{"compound": "MgAgSbO₄", "space_group": "I4̄, #82", "method": "RPA@r2SCAN", "formation enthalpy [eV per atom]": -1.5}
{"compound": "Mg₂RbCsAs₂", "space_group": "P4mm, #99", "system": "on the lattice of CsRbMg2P2", "method": "WC", "calculated minimum direct energy gap [eV]": 1.319}
{"compound": "Hf₃SrBaSe₈", "space_group": "Cm, #8", "method": "PBEsol", "formation enthalpy [eV per atom]": -1.5}
{"compound": "VGeS4", "space_group": "I41md", "method": "HSE06", "formation enthalpy [eV per atom]": -0.4}
{"compound": "RbCsCd2As2", "space_group": "P-3m1", "method": "SevenNet-l3i5 (machine-learned potential)", "G_H [GPa]": 11.63, "aggregate Young's modulus Y (VRH) [GPa]": 29.17, "elastic stiffness constant C11 [GPa]": 64.32, "elastic stiffness constant C12 [GPa]": 27.02, "elastic stiffness constant C13 [GPa]": 7.03, "elastic stiffness constant C33 [GPa]": 16.06}
{"compound": "LiMgInO3", "space_group": "Imm2", "method": "PBEsol", "atomic volume [Å³ per atom]": 10}
{"compound": "NiFe₇", "space_group": "R3̄m, #166", "method": "AM05", "electronic DOS in a window of about ±0.2 eV centered on the Fermi energy [states/eV per atom]": 0.978, "DOS spin polarization near E_F [%]": -43.42, "max. atomic spin moment m_s [Bohr magnetons]": 2.646}
{"compound": "MoSnTe₄", "space_group": "Cm, #8", "method": "LDA", "calculated electronic band gap [eV]": 0.0}
{"compound": "Ru₂YGeSi", "space_group": "I4mm, #107", "system": "+1% biaxial strain in the (001) plane", "method": "PBEsol", "remark": "without LO-TO splitting", "ω_max(Γ) [cm^-1]": 395}
{"compound": "Y2ScCu", "space_group": "P4mm", "method": "HSE06", "remark": "without LO-TO splitting", "ω_max(Γ) [cm^-1]": 196}
{"compound": "HgBe4S2Te3", "space_group": "R3m", "method": "optB86b-vdW", "electronic DOS in a window of about ±0.2 eV centered on the Fermi energy [states/eV per atom]": 0.074}
{"compound": "BeMnGeSiAs₄", "space_group": "I4̄, #82", "method": "LDA", "electronic DOS in a window of about ±0.2 eV centered on the Fermi energy [states/eV per atom]": 0.139, "DOS spin polarization near E_F [%]": -1.53, "max. atomic spin moment m_s [Bohr magnetons]": 3.887}
{"compound": "potassium tellurate", "space_group": "I4/mmm, #139", "method": "r²SCAN", "average electron effective mass [m₀]": 0.65}
{"compound": "rocksalt aluminum nitride", "system": "at 10 GPa", "measured": "AlN (F-43m): smallest direct gap = 5.93 eV (film, spectroscopic ellipsometry)", "method": "MGGAC", "calculated minimum direct energy gap [eV]": 7.891}
{"compound": "TiSc₂SrO₆", "space_group": "P3̄m1, #164", "method": "PBEsol+DMFT", "calculated electronic band gap [eV]": 2.9}
{"compound": "InMg₃Ni₂Rh₂", "space_group": "Fmmm, #69", "method": "r²SCAN", "distance from Rh to its farthest first-shell neighbor [Å]": 2.681}
{"compound": "AsOF", "space_group": "P2₁, #4", "method": "LDA", "remark": "doubtful: it relaxed to a cell whose proportions differ from the given one's by over 8%; without LO-TO splitting", "ω_max(Γ) [cm^-1]": 697}
{"compound": "NbZrGe₂Sb₂", "space_group": "P4mm, #99", "method": "MACE-MPA-0 (machine-learned potential)", "G_H [GPa]": 90.51, "aggregate Young's modulus Y (VRH) [GPa]": 224.4, "elastic stiffness constant C11 [GPa]": 242.1, "elastic stiffness constant C12 [GPa]": 102.5, "elastic stiffness constant C13 [GPa]": 88.79, "elastic stiffness constant C33 [GPa]": 249.2}
{"compound": "VCsOBr₃Cl", "space_group": "P1, #1", "method": "PBEsol", "polycrystalline shear wave velocity [km s⁻¹]": 1.008, "θ_D from the mean sound velocity [K]": 107.9}
{"compound": "cuprous aluminum tetrachloride", "space_group": "I4̄, #82", "measured": "CuAlCl4 (P-42c): optical gap = 4.3 eV (powder, diffuse reflectance edge)", "method": "HSE06", "calculated electronic band gap [eV]": 4.6}
{"compound": "Ir₃Cr", "space_group": "Pm3̄m, #221", "system": "+1.5% biaxial strain in the (110) plane, other dimensions held", "method": "v2-sregTM", "electronic DOS in a window of about ±0.2 eV centered on the Fermi energy [states/eV per atom]": 0.732, "average Fermi velocity [10⁵ m/s]": 5.454, "DOS spin polarization near E_F [%]": 42.52, "max. atomic spin moment m_s [Bohr magnetons]": 2.075}
{"compound": "Zn₂RhTi₃", "space_group": "P4mm, #99", "method": "r²SCAN", "elastic stiffness constant C33 [GPa]": 165.0, "elastic stiffness constant C44 [GPa]": 110.1, "Hill-averaged Poisson ratio": 0.314}
{"compound": "wurtzite zinc sulfide", "system": "-2.4% uniaxial strain along [11-20]", "measured": "unstrained ZnS (F-43m): thermal conductivity = 27 W/(m K) (300 K); unstrained ZnS (wurtzite, P63mc): thermal conductivity = 27 W/(m K) (in the basal plane)", "method": "r²SCAN", "orientation-averaged phonon thermal conductivity at room temperature [W/m·K]": 37.42, "lattice contribution to the thermal conductivity normal to the c axis at room temperature [W/m·K]": 37.19, "lattice thermal conductivity in the c direction at room temperature [W/m·K]": 37.87, "isotopically pure lattice thermal conductivity κ_pure at room temperature, averaged over x, y and z [W/m·K]": 41.81}
{"compound": "AlBa", "space_group": "Cmcm, #63", "method": "PBEsol", "formation enthalpy [eV per atom]": -0.1}
{"compound": "SnGeTiO₆", "space_group": "P312, #149", "method": "r²SCAN", "remark": "without LO-TO splitting", "ω_max(Γ) [cm^-1]": 739}
{"compound": "SnSiC₃", "space_group": "R3̄m, #166", "system": "on the lattice of GeSiC3", "method": "r2SCAN+rVV10", "lowest zone-centre optic mode frequency (negative when imaginary) [cm^-1]": 64.32}
{"compound": "Zn₃LaMg₄", "space_group": "P4/mmm, #123", "method": "PET-MAD-S 1.6 (machine-learned potential)", "remark": "doubtful: the cell is unstable against strain in DFT", "elastic stiffness constant C44 [GPa]": 21.77, "Hill-averaged Poisson ratio": 0.407}
{"compound": "TlRb₄F₅", "space_group": "I4, #79", "method": "PET-MAD-S 1.6 (machine-learned potential)", "formation enthalpy [eV per atom]": -2.7}
{"compound": "Al₃Ga₃As₂Sb₄", "space_group": "P3m1, #156", "method": "r²SCAN", "calculated electronic band gap [eV]": 0.0}
{"compound": "AgNaC₂", "space_group": "P4/mmm, #123", "method": "vdW-DF2", "hole effective mass (harmonic mean over directions) [m₀]": 0.998, "G_H [GPa]": 17.20, "aggregate Young's modulus Y (VRH) [GPa]": 44.55, "elastic stiffness constant C11 [GPa]": 42.49, "elastic stiffness constant C12 [GPa]": 11.26}
{"compound": "Zn₂CdMg₂Te₅", "space_group": "R3m, #160", "method": "HSE06", "calculated electronic band gap [eV]": 2.1}
{"compound": "In₃Sc₆CdMg₂", "space_group": "C2/m, #12", "system": "-1.2% biaxial strain in the (100) plane", "method": "HISS", "electronic DOS in a window of about ±0.4 eV centered on the Fermi energy [states/eV per atom]": 0.466, "elastic strain energy [meV/atom]": 2.870, "direction-averaged in-plane stress σ_ip (positive for tension) [GPa]": -1.721}